Task: estimate the DFT (PBEsol) result for tetragonal Ga2InN3 (I-4m2, #119) (under biaxial strain of +1% in the (001) plane).
Answer: strain perpendicular to the (001) plane -1.164 %

Task: estimate the LAK result for L12 Pd3Ni (using the Al3Ni cell parameters) (remark: doubtful).
Answer: magnetization M 0.5 μ_B/atom

Q: What does DFT (LDA) give for tetragonal TiCaO3 (using the SrTiO3 cell parameters)?
A: The mean clamped-ion dielectric constant is 6.472, the direction-averaged n(0) is 2.544 and the birefringence (ne − no) is 0.035.
Measurements on unstrained TiCaO3 (Pnma) find a refractive index of 2.403 (single crystal, at 589 nm). Measurements on unstrained TiCaO3 (perovskite, Pnma) find an electronic permittivity of 6.3. Measurements on unstrained TiCaO3 (perovskite, orthorhombic, Pnma) find a size of the birefringence of 0.002 (single crystal, at 589 nm).

Task: estimate the DFT (PBEsol) result for IrSbTe (Pca21) (remark: doubtful).
Answer: formation energy from the elements -0.4 eV/atom